Computed values

We ran r2SCAN meta-GGA on hexagonal-diamond germanium [P63/mmc] and found that its atomic volume is 22.9 Å³/atom. Experimentally, Ge (Fd-3m) has a volume of 22.64 Å³/atom (298 K, diffraction).

We ran LDA (VWN) on BaBi3 [Pm-3m] and found that its density of states within about 0.2 eV of the Fermi energy is 0.559 states/eV per atom and its average Fermi velocity is 8.160 10⁵ m/s.

When Pb4SnSe5 [I4/mmm] (+2% biaxial strain in the (001) plane, other dimensions held) is calculated with DFT (PBE) (remark: doubtful: the gap is so narrow that the bands may be inverted), the electron effective mass is 0.13 m₀.

When L12 Ni3Ga is calculated with AM05, the magnetic moment per atom is 0.19 μ_B/atom. Experiment gives Ni3Ga (Pm-3m) a saturation moment per atom of 0.122 μB (doped with 1 at.% Fe; printed per Fe atom, magnetization).

When stishovite (SiO2) [P42/mnm] (at 4 GPa) is calculated with PBE+D3(BJ), the atomic volume is 7.8 Å³/atom. In the lab, SiO2 (P42/mnm) at ambient pressure shows a volume of 7.76 Å³/atom (diffraction).

We ran HSE06 hybrid DFT on orthorhombic cadmium orthostannate and found that its calculated minimum direct band gap is 1.891 eV.

When Cu2InGaO4 [P-3m1] is calculated with rSCAN, the calculated minimum direct band gap is 1.304 eV.

When 3R-molybdenum(IV) sulfide (+1% equibiaxial strain in (0001), other strain components zero) is calculated with PBE+D3(BJ) (remark: without LO-TO splitting), the highest phonon wavenumber at q = 0 (without LO–TO splitting) is 458 1/cm. When unstrained MoS2 (P63/mmc) is measured, the highest zone-centre phonon is 470 cm⁻¹ (300 K, infrared reflectivity).